Q: What does DFT-HSE06 give for SrCaSe₄ (P2/c)?
A: The formation energy is -1.41 eV per atom.

Task: estimate the SCAN+rVV10 result for LuSeF (P4/nmm).
Answer: formation energy -3.04 eV per atom

Q: What does DFT-r2SCAN give for Ba₂GaO₃Br (P4/nmm)?
A: The volume is 19.0 Å^3/atom.

Task: estimate the MACE-MPA-0 (machine-learned potential) result for RuRh₅ (Cmmm).
Answer: Hill-averaged shear modulus G_H 159.1 GPa, E_VRH 406.3 GPa, Hill-averaged Poisson ratio 0.277, polycrystalline longitudinal elastic wave velocity v_l 6.535 km/s, polycrystalline transverse sound velocity 3.631 km/s and θ_D^el 498.1 K

Q: What does r2SCAN+D3(BJ) give for Bi₃SbTe₄Br₄ (Cm)?
A: The mean bond length at the Sb site for 6-fold coordination is 3.060 Å and the mean bond length at the Bi site for 6-fold coordination is 3.049 Å.

Task: estimate the N12-SX result for AgIn3As2Se2 (P-4m2).
Answer: calculated E_gap 0.47 eV

Task: estimate the PET-MAD-S 1.6 (machine-learned potential) result for YZrCu₂In₂ (P6̄m2).
Answer: frequency of the lowest Γ-point optical mode (negative values denote imaginary frequencies) 92.01 cm⁻¹

Q: What does r2SCAN+rVV10 give for Ge₂MgSe₂Te (Immm) (remark: doubtful: the gap is so narrow that the bands may be inverted)?
A: The conduction-band effective mass is 0.24 mₑ.

Task: estimate the PET-OMat-S (machine-learned potential) result for Ga₅Al₃Sb₈ (P3m1).
Answer: compression modulus 45 GPa

Task: estimate the MACE-MPA-0 (machine-learned potential) result for Ti₃Al₅ (Pmmm).
Answer: frequency of the lowest Γ-point optical mode (negative values denote imaginary frequencies) 162.9 cm⁻¹

Task: estimate the PET-MAD-S 1.6 (machine-learned potential) result for SrV₂O₆ (strontium metavanadate) (C2/m).
Answer: volume 13.1 Å^3/atom
Experimentally, SrV2O6 (Pnma) has a volume of 12.49 Å³/atom (diffraction).

Task: estimate the DFT-PBEsol result for Y₃Sb₂Te (P3̄m1).
Answer: formation energy -1.31 eV per atom

Task: estimate the MACE-MPA-0 (machine-learned potential) result for TiPtAu (P4/nmm) (remark: without LO-TO splitting).
Answer: maximum zone-center phonon frequency (no LO-TO splitting) 223 cm⁻¹

Task: estimate the DFT-PBEsol result for Pd₅AlGe (P4/mmm) (cell parameters taken from Pd₅SnGe).
Answer: intrinsic resistivity at 300 K 14.1 micro-ohm cm

Q: What does PBEsol+DMFT give for Mn2B (I4/mcm) (at 8 GPa)?
A: The calculated E_gap is 0.00 eV.
Experiment gives Mn2B (phase not stated) at ambient pressure a band gap of 0 eV (a metal, no gap).

Q: What does evGW0@r2SCAN give for 6H-lead iodide (P3m1)?
A: The calculated lowest direct band-gap energy E_dir is 3.415 eV.
As measured, PbI2 (hexagonal, P-3m1) has a band gap of 2.3 eV (300 K, direct).

Q: What does DFT-r2SCAN give for Ag₃In₂GaO₆ (C2/m)?
A: The conduction-band effective mass is 0.32 mₑ.

Q: What does DFT-PBEsol give for gurimite (barium orthovanadate) (at 12 gigapascals)?
A: The low-frequency dielectric constant is 16.4.
In experiments on Ba3V2O8 (R-3m) at ambient pressure, the static permittivity is 11 (ceramic, microwave frequency, sintered at 1600 C).

Task: estimate the DFT-PBEsol result for HfZr₄Zn₃ (P4/mmm).
Answer: compression modulus 111 GPa

Q: What does PET-MAD-S 1.6 (machine-learned potential) give for Ge₄S₃Se (I4/mmm)?
A: The formation energy is -0.16 eV per atom.

Task: estimate the r2SCAN+rVV10 result for wolframite-type nickel molybdate (P2/c) (+2.4% [100] uniaxial strain) (remark: not the ground state).
Answer: total magnetic moment per atom 0.33 μB per atom

Task: estimate the DFT (LDA) result for TiTe₃ (titanium tritelluride) (P2₁/m) (at 2 gigapascals).
Answer: N(E) within ~0.2 eV of E_F 0.394 states/eV per atom

Q: What does TM give for Ga₃AlAs₂Sb₂ (Pmm2) (-0.8% (100) biaxial strain)?
A: The E(ε) − E(0) is 1.505 meV/atom and the mean biaxial stress (tension positive) is -1.031 GPa.

Q: What does DFT-PBEsol give for LaCuSi (P6₃/mmc) (cell parameters taken from LaZnSi)?
A: The calculated E_gap is 0.00 eV.

Task: estimate the DFT-r2SCAN result for Ca4AsS2Cl (I4/mmm).
Answer: calculated E_gap 1.73 eV

Q: What does DFT-HSE06 give for Fr₂CuF₅ (P4/mmm)?
A: The frequency of the lowest Γ-point optical mode (negative values denote imaginary frequencies) is 38.17 cm⁻¹.

Q: What does MN12-SX give for CdCN₂ (cadmium cyanamide) (R3̄m)?
A: The calculated E_gap is 3.29 eV.

Task: estimate the PET-OMAD-S (machine-learned potential) result for Be4Zn4S5Se3 (R3m).
Answer: compression modulus 77 GPa

Q: What does DFT-PBEsol give for KNaAg₂Se₂ (P3̄m1)?
A: The Hill-averaged shear modulus G_H is 15.93 GPa, the E_VRH is 41.27 GPa, the C11 is 92.13 GPa, the C12 is 49.84 GPa, the C13 is 18.97 GPa and the C33 is 25.15 GPa.

Q: What does SevenNet-0 (machine-learned potential) give for Pb₂SnSe₂Te (P3̄m1)?
A: The frequency of the lowest Γ-point optical mode (negative values denote imaginary frequencies) is -30.28 cm⁻¹.

Q: What does DFT-HSE06 give for AuLiCuPSe₄ (I4̄) (+0.5% [001] uniaxial strain)?
A: The a-axis length is 5.746 Å, the lattice constant c is 10.86 Å, the volumetric mass density is 5.688 g/cm^3, the avg. NN distance r_NN is 2.344 Å, the shortest Cu–X distance (X in the first shell) is 2.425 Å and the distance from Cu to its farthest first-shell neighbor is 2.425 Å.

Q: What does DFT-PBEsol give for GeSiO₄ (I4₁md) (+2% [110] uniaxial strain)?
A: The E(ε) − E(0) is 2.385 meV/atom and the stress along the uniaxial loading direction (positive for tension) is 4.471 GPa.